DFT results

Q: What does DFT (PBEsol) give for Co [Fm-3m]?
A: The mean density of states in a window of roughly ±0.2 eV centred on E_F is 1.183 states/eV per atom, the mean Fermi velocity ⟨v_F⟩ is 3.700 10⁵ m/s, the spin polarization near the Fermi level is -73.35 % and the maximum spin magnetic moment on a single atom is 1.693 Bohr magnetons.
Experimentally, Co (cubic close-packed (fcc), nanocrystalline, Fm-3m) has an ordered moment of 1.8 μB (film, 21.6 nm, for Co, 300 K, SQUID magnetometry).

Q: What does DFT (PBE) give for Nb2MnB2 [P4/mbm, no. 127] (ferromagnetic configuration)?
A: The mean density of states in a window of roughly ±0.2 eV centred on E_F is 0.526 states/eV per atom, the spin polarization near the Fermi level is 30.55 % and the maximum spin magnetic moment on a single atom is 0.440 Bohr magnetons.

Q: What does RPBE give for AgCu2Co [P-6m2, no. 187]?
A: The mean density of states in a window of roughly ±0.2 eV centred on E_F is 0.651 states/eV per atom, the mean Fermi velocity ⟨v_F⟩ is 4.589 10⁵ m/s, the spin polarization near the Fermi level is -49.56 % and the maximum spin magnetic moment on a single atom is 1.678 Bohr magnetons.

Task: estimate the SCAN result for L12 Ni3Ge [Pm-3m, no. 221] (under an applied pressure of 8 GPa) (remark: doubtful).
Answer: mean density of states in a window of roughly ±0.2 eV centred on E_F 0.477 states/eV per atom

Q: What does DFT (PBE) give for TaNb2VC2 [Cm, no. 8] (ε_[100] = +3.6%, uniaxial)?
A: The mean density of states in a window of roughly ±0.2 eV centred on E_F is 0.426 states/eV per atom, the E(ε) − E(0) is 8.217 meV atom⁻¹ and the uniaxial stress (tension positive) is 6.179 GPa.

Q: What does r2SCAN+rVV10 give for PdPt [R-3m, no. 166]?
A: The mean density of states in a window of roughly ±0.2 eV centred on E_F is 1.653 states/eV per atom and the mean Fermi velocity ⟨v_F⟩ is 3.758 10⁵ m/s.

Task: estimate the DFT (PBEsol) result for Cr2HF [P-4m2, no. 115] (remark: not the ground state).
Answer: mean density of states in a window of roughly ±0.2 eV centred on E_F 1.250 states/eV per atom, mean Fermi velocity ⟨v_F⟩ 1.442 10⁵ m/s, spin polarization near the Fermi level 68.36 % and maximum spin magnetic moment on a single atom 1.928 Bohr magnetons

Q: What does DFT (PBE) give for FeCo2Sn3 [Cmmm]?
A: The mean density of states in a window of roughly ±0.2 eV centred on E_F is 1.010 states/eV per atom, the spin polarization near the Fermi level is -58.72 % and the maximum spin magnetic moment on a single atom is 1.437 Bohr magnetons.

Task: estimate the PBE+D3(BJ) result for In2AsN [P-4m2, no. 115] (remark: doubtful).
Answer: mean density of states in a window of roughly ±0.2 eV centred on E_F 0.125 states/eV per atom

Q: What does AM05 give for LiMgGa2Ge2 [P3m1, no. 156]?
A: The mean density of states in a window of roughly ±0.2 eV centred on E_F is 0.290 states/eV per atom.

Q: What does DFT (r2SCAN) give for Mo3C2P [R32, no. 155]?
A: The mean density of states in a window of roughly ±0.2 eV centred on E_F is 0.271 states/eV per atom.

Q: What does DFT (PBE) give for Cu4Zn [P-6m2]?
A: The mean density of states in a window of roughly ±0.2 eV centred on E_F is 0.303 states/eV per atom.

Q: What does MS2 give for Cd3SeTe2 [P-3m1, no. 164]?
A: The mean density of states in a window of roughly ±0.2 eV centred on E_F is 0.347 states/eV per atom.

Task: estimate the DFT (PBEsol) result for NiCu5 [P-3m1, no. 164].
Answer: mean density of states in a window of roughly ±0.2 eV centred on E_F 0.435 states/eV per atom

Task: estimate the DFT (PBEsol) result for Pd (under an applied pressure of 6 GPa).
Answer: mean density of states in a window of roughly ±0.2 eV centred on E_F 2.074 states/eV per atom and mean Fermi velocity ⟨v_F⟩ 3.075 10⁵ m/s

Task: estimate the GFN1-xTB (tight binding) result for ZrPtSe4 [P-3m1, no. 164] (remark: doubtful: it relaxed to a cell whose proportions differ from the given one's by over 8%).
Answer: mean density of states in a window of roughly ±0.2 eV centred on E_F 0.382 states/eV per atom, C11 108.0 GPa, C12 45.93 GPa, C13 40.30 GPa, C33 72.59 GPa and C44 -11.40 GPa